Calculated properties

R-diniobium pentoxide by DFT-HSE06 -> calculated E_g (direct) 4.44 eV [experiment: Nb2O5 (orthorhombic, Pbam): band gap = 3.5 eV]
Ba2NiRuTe6 (space group P2/m, no. 10) by DFT-r2SCAN -> E_f -0.95 eV atom⁻¹
YPd4Au7 (space group P-1, no. 2) by DFT-r2SCAN -> modulus of rigidity (G) 35 GPa, E 97 GPa
ZnGeSb2(111) surface (space group P21/c, no. 14) by r2SCAN+rVV10 -> WF 4.25 eV
Fe5Si3 (space group I4/mcm), no spin by DFT-r2SCAN -> E_f 0.05 eV atom⁻¹ [experiment: Fe5Si3 (P63/mcm): formation enthalpy = -245 kJ/mol (298 K)]
UO3 (space group P212121) by the learned potential PET-OMATPES, at its own relaxed structure and not DFT's -> equilibrium volume predicted by a machine-learned interatomic potential 13.29 A^3/atom, ML-potential energy of formation for structures optimised with the same potential -3.244 eV atom⁻¹, ML-potential decomposition energy (negative if stable, all structures relaxed with the same potential) 23 meV per atom [experiment: UO3 (Pm-3m): volume = 18.06 Å³/atom (diffraction); UO3 (phase not stated): formation enthalpy = -302 kcal/mol (298 K)]
BaVO3 (space group I4/mmm, no. 139) by r2SCANh -> V/N 12.3 A^3/atom
TiCoZnSb2 (space group Cm, no. 8) by r2SCAN+rVV10 -> net magnetic moment μ 0.00 Bohr magnetons per atom
Pd3Cu4Ag (space group Im-3m, no. 229) by DFT-r2SCAN -> occupied Cu d-band center -2.15 eV
NbV2O6 (space group Pc) by r2SCAN+U -> largest atom-resolved magnetic moment 1.41 μB, μ_0M_s 0.36 T, magnetic energy difference ΔE = E_other − E_FM (lowest-energy other order) 4.8 meV per magnetic atom
La2NiTcO6 (space group P21/c) by DFT-r2SCAN -> modulus of rigidity (G) 72 GPa, E 190 GPa
Ga2TeSe2 (space group I41md) by an optimally tuned hybrid (PBE-based, with a spin-orbit correction) -> excess of the minimum direct energy gap over E_g as predicted by the optimally tuned hybrid 0.10 eV
Ta2O3 (space group R-3, no. 148) by r2SCAN+rVV10 -> modulus of rigidity (G) 76 GPa, E 199 GPa
Ba3YInSb4 (space group P21/c, no. 14) by DFT-r2SCAN -> E_f -1.10 eV atom⁻¹
W2Si (space group Fddd, no. 70) by the learned potential PET-MAD, at its own relaxed structure and not DFT's -> equilibrium volume predicted by a machine-learned interatomic potential 14.38 A^3/atom, ML-potential energy of formation for structures optimised with the same potential -0.137 eV atom⁻¹, ML-potential decomposition energy (negative if stable, all structures relaxed with the same potential) 18 meV per atom
VMo(210) surface (space group Pm-3m, no. 221) by DFT-PBEsol -> γ_surf 3.32 J/m2
MgAl2B28 (space group P1), (101) surface by DFT-r2SCAN (remark: may be polar) -> γ_surf 2.58 J/m2
LiCa2NiN2 (space group P42/mnm, no. 136) by DFT-PBEsol -> net magnetic moment μ 0.17 Bohr magnetons per atom
MgZrV2Ge2 (space group I4mm, no. 107) by DFT-PBEsol -> modulus of rigidity (G) 46 GPa, E 123 GPa
V2O5 (divanadium pentoxide) (space group Imm2, no. 44), (112) slab by DFT-r2SCAN -> γ_surf 0.41 J/m2
LaIrCl (space group R-3m, no. 166) by r2SCAN+rVV10 -> E_f -1.68 eV atom⁻¹
Ni3MoO6 (space group P-3m1, no. 164) by r2SCAN+U -> ρ_calc 5.69 g/cm^3, energy relative to the most stable decomposition products 126 meV per atom
Ga3S4 (space group P1, no. 1) by r2SCAN+rVV10 -> ρ_calc 3.61 g/cm^3, energy relative to the most stable decomposition products 67 meV per atom, crystal binding energy relative to isolated atoms 3.79 eV atom⁻¹
YRh(BO3)2 (space group P-3, no. 147) by DFT-r2SCAN -> V/N 11.7 A^3/atom
Ba2Sc2Te5 (space group C2/m, no. 12) by DFT-r2SCAN -> calculated E_g (direct) 1.03 eV
YFeC (space group Imma, no. 74) by DFT-r2SCAN -> ρ_calc 5.47 g/cm^3, crystal binding energy relative to isolated atoms 5.65 eV atom⁻¹, N(E_F) 0.189 per eV per atom
ZnGa2HfS6 (space group P-1) by r2SCAN+rVV10 -> ρ_calc 4.56 g/cm^3, energy relative to the most stable decomposition products 47 meV per atom, crystal binding energy relative to isolated atoms 4.41 eV atom⁻¹
In3Ti2N5 (space group I4/mmm) by DFT-r2SCAN -> V/N 11.5 A^3/atom
Cu2(O2)(SeO4) (space group P2/c, no. 13) by r2SCAN+rVV10 -> net magnetic moment μ 0.00 Bohr magnetons per atom
AgCoF5 (space group C2/c, no. 15) by r2SCAN+U+rVV10 -> ρ_calc 4.70 g/cm^3, energy relative to the most stable decomposition products 13 meV per atom
GeW2O7 (space group P-1, no. 2) by DFT-r2SCAN -> ρ_calc 8.55 g/cm^3, energy relative to the most stable decomposition products 83 meV per atom, crystal binding energy relative to isolated atoms 6.03 eV atom⁻¹, N(E_F) 0.07 per eV per atom
Au6AlSi (space group Pmc21, no. 26) by DFT-r2SCAN -> V/N 18.0 A^3/atom